First-principles data

Compound & Symmetry & Method & Remark & Theoretical band-gap energy [eV] & measured \\
\hline
monoclinic La$_{4}$GaI$_{5}$ & C2/m & r²SCAN+rVV10 & - & 0.0 & - \\
rhombohedral Sm$_{3}$AlO$_{6}$ & R$\bar{3}$ & hybrid DFT (HSE06) & 4f levels left out & 5.8 & - \\
monoclinic Pb$_{3}$(BO$_{3}$)$_{2}$ & C2/m & G0W0 with spin-orbit coupling & - & 4.2 & - \\
tetragonal K$_{2}$BaSnTe$_{4}$ & I$\bar{4}$2m & hybrid DFT (HSE06) & - & 1.6 & - \\
MgFeGaO4 & Imma & hybrid DFT (HSE06) & - & 3.5 & - \\
Pr2Zr2O7 & Fd-3m & hybrid DFT (HSE06) & 4f levels left out & 5.3 & - \\
Ta3MoCo2 & Fmm2 & DFT (r2SCAN) & - & 0.0 & - \\
tetragonal Pd$_{8}$In$_{2}$S & P4/mmm & hybrid DFT (HSE06) & - & 0.0 & - \\
trigonal Sc$_{18}$Mo$_{2}$TeO$_{36}$ & P$\bar{3}$ & r²SCANh & - & 3.7 & - \\
trigonal SrMg$_{2}$Bi$_{2}$ & P$\bar{3}$m1 & HSE06 with spin-orbit coupling & - & 0.4 & - \\
Mn2VGa & Fm-3m & DFT (r2SCAN) & - & 0.0 & - \\
rhombohedral Cs$_{2}$TiW$_{3}$O$_{12}$ & R$\bar{3}$m & hybrid DFT (HSE06) & - & 3.9 & CsTi0.5W1.5O6 (alloy, Fd-3m): band gap = 3.5 eV (diffuse reflectance) \\
triclinic NiIn$_{24}$As$_{7}$Se$_{48}$ & P1 & hybrid DFT (HSE06) & - & 0.6 & - \\
rhombohedral Al$_{2}$CS & R$\bar{3}$m & DD-RSH-CAM & - & 3.8 & - \\
hexagonal Sc$_{2}$TlC & P6$_{3}$/mmc & DFT (r2SCAN) & - & 0.0 & - \\
monoclinic KCu$_{3}$Te$_{2}$ & C2/m & r²SCAN+rVV10 & - & 0.6 & - \\